{"compound": "2H-WSe2", "method": "HSE06+D3(BJ)", "calculated band gap Eg [eV]": 1.49, "observed": "band gap = 1.3 eV (2H, time-resolved ARPES)"}
{"compound": "Y3LuB4", "space_group": "Cm", "method": "r2SCAN+D3(BJ)", "near-Fermi-level density of states (DOS, window half-width ≈ 0.4 eV) [states/eV per atom]": 0.589, "formation energy referenced to the Cmcm phases of YB and LuB [meV/atom]": 4.308}
{"compound": "orthorhombic TiMoGe2Si2", "space_group": "Amm2, No. 38", "method": "r²SCAN", "mean atomic volume [Å^3/atom]": 14.5}
{"compound": "rhombohedral Pt2Cu3", "space_group": "R-3m, No. 166", "system": "(0001) biaxial strain, ε = +2.4%", "method": "SevenNet-l3i5 (machine-learned potential)", "lowest zone-center optical phonon frequency (negative if imaginary) [cm-1]": 51.83}
{"compound": "trigonal Cs3NaMoWO8", "space_group": "P3m1, No. 156", "method": "HSE", "calculated lowest direct bandgap [eV]": 6.245}
{"compound": "BiCuO4", "space_group": "Cmmm", "system": "-1% biaxial strain in the (001) plane", "method": "PET-OMat-S (machine-learned potential)", "mean atomic volume [Å^3/atom]": 12.2}
{"compound": "cubic Ca2Ge", "space_group": "Fm-3m, No. 225", "system": "(001) biaxial strain, ε = -0.75%", "method": "GGA-PBEsol", "strain energy [meV/atom]": 1.003, "avg. in-plane stress (+ = tension) [GPa]": -0.710}
{"compound": "monoclinic Ag2SiTe3", "space_group": "P21/c, No. 14", "method": "HSEsol+SOC", "calculated lowest direct bandgap [eV]": 1.272}
{"compound": "tetragonal KAuSi2", "space_group": "P4/mmm, No. 123", "method": "GGA-PBEsol", "remark": "without LO-TO splitting", "ω_max(Γ) [cm-1]": 708}
{"compound": "monoclinic Cs2KAc3Te6", "space_group": "C2/m, No. 12", "method": "r2SCAN+D3(BJ)-ATM", "remark": "doubtful", "electron band mass [m₀]": 0.51}
{"compound": "WPt2Cu", "space_group": "Pmmm", "method": "r²SCAN", "crystal density [g/cc]": 18.35, "average distance from each atom to its closest neighbor [Å]": 2.706, "unit cell dimension a [Å]": 2.753, "lattice constant b [Å]": 3.870, "lattice parameter c [Å]": 5.415, "average distance from the Pt site to its 12 nearest neighbors [Å]": 2.732}
{"compound": "YZnAsO", "space_group": "R-3m", "method": "HSE", "calculated band gap Eg [eV]": 1.48, "observed": "YZnAsO (P4/nmm): band gap = 1.9 eV (optical)"}
{"compound": "cubic PtCd2", "space_group": "Fm-3m, No. 225", "method": "SOGGA", "mean atomic volume [Å^3/atom]": 21.0}
{"compound": "Hf2VMo2", "space_group": "R-3m", "method": "r2SCAN+SOC", "mean atomic volume [Å^3/atom]": 17.3}
{"compound": "monoclinic Lu2AlGaN4", "space_group": "C2/m, No. 12", "method": "GGA-PBEsol", "remark": "without LO-TO splitting", "ω_max(Γ) [cm-1]": 628}
{"compound": "tetragonal PdAuIn4", "space_group": "P4/mmm, No. 123", "method": "PET-OMat-S (machine-learned potential)", "c44 [GPa]": 28.30, "VRH Poisson's ratio": 0.306, "aggregate compressional wave velocity VP [km/s]": 3.164, "polycrystalline shear wave velocity [km/s]": 1.673, "Debye temperature (elastic) [K]": 194.2}